## Mn2PI [R-3m]
r²SCAN results
magnetic moment: 0.00 μB per atom

## Co2Ni2Pt [R-3m]
GGA-PBE results
magnetic moment: 1.03 μB per atom

## MnZn3 [P4/mmm]
RPBE results
magnetic moment: 0.00 μB per atom

## ordered ReS0.5SeTe0.5 [P3m1]
PBE+D3(BJ) results
magnetic moment: 0.07 μB per atom

## Fe3Co2Ni [P4/mmm]
LDA results
magnetic moment: 1.95 μB per atom

## kappa-Fe3AlC [Pm-3m]
GGA-PBE results
magnetic moment: 0.62 μB per atom

## rutile-type F2V
TPSS results
magnetic moment: 1.00 μB per atom

## AlVN2H [P-6m2]
SCAN results
magnetic moment: 0.17 μB per atom

## MnCdSn2O6 [R3], on the lattice of CaCdSn2O6
GGA-PBE results
magnetic moment: 0.50 μB per atom

## Bi4FeAl7O18 [P2]
PBE+U results
magnetic moment: 0.17 μB per atom

## Co4Ga2O7 [P63/mmc]
r²SCAN results
magnetic moment: 0.00 μB per atom

## BiSe4V [Cmmm]
GGA-PBEsol results
magnetic moment: 0.11 μB per atom

## L12 FeCu3 [Pm-3m]
GGA-PBE results
remark: not the ground state
magnetic moment: 0.66 μB per atom

## L12 Fe3Pt [Pm-3m]
LAK results
magnetic moment: 2.37 μB per atom
experimental value: Fe0.75Pt0.25 (alloy, Fm-3m): saturation moment per atom = 2.2 μB (magnetization)

## Heusler MnRh2Sn
WC results
magnetic moment: 1.18 μB per atom
experimental value: saturation moment per atom = 0.775 μB (L21, spontaneous magnetisation at 4.2 or 5 K)

## Cr2I2ClBr3, sheet, +1% biaxial strain in its plane
PBEsol+U results
magnetic moment: 0.75 μB per atom

## Cr3Fe8O16Zn [P-4m2]
r²SCAN results
magnetic moment: 1.00 μB per atom

## H2NiO5S [C2/c], +1% [001] uniaxial strain
GGA-PBE results
magnetic moment: 0.22 μB per atom

## B4Co2FeNi [Pm], P = 4 GPa
GGA-PBE results
magnetic moment: 0.00 μB per atom

## CoFeNiPd [Pmmm]
BLYP results
magnetic moment: 1.35 μB per atom
experimental value: CoFeNiPd (alloy, Fm-3m): saturation moment per atom = 1.453 μB (50 K, isothermal magnetization)

## Sr2GaMnO5F [Pmmm], +3% shear strain between [100] and [001]
GGA-PBE results
remark: not the ground state
magnetic moment: 0.30 μB per atom

## CuCo3 [P-6m2], +1.12% shear strain between [1-100] and [0001]
GGA-PBE results
magnetic moment: 1.25 μB per atom

## Co7Ru [P4/mmm]
vdW-DF-C09 results
magnetic moment: 1.10 μB per atom

## F8Mn3Ni [P2/m]
PBE+U results
magnetic moment: 0.25 μB per atom

## CdMnTe2 [R3m], ferromagnetic order
GGA-PBEsol results
magnetic moment: 1.25 μB per atom

## YFe3Ni4O12 [Im-3]
PBE+U results
magnetic moment: 0.25 μB per atom

## CsGeNiO4 [P63]
r²SCAN results
magnetic moment: 0.00 μB per atom

## Ba2HgMnS4 [P4/mmm], ferromagnetic order
LDA results
magnetic moment: 0.53 μB per atom

## Cu2Mn2AsPb [P4mm]
GGA-PBEsol results
magnetic moment: 1.29 μB per atom

## CdF12V2 [I-42d]
r²SCAN results
magnetic moment: 0.00 μB per atom

## GeSnV [Fdd2]
AM05 results
magnetic moment: 0.20 μB per atom

## Hf9MnO20 [C2/m]
PBE+U results
magnetic moment: 0.10 μB per atom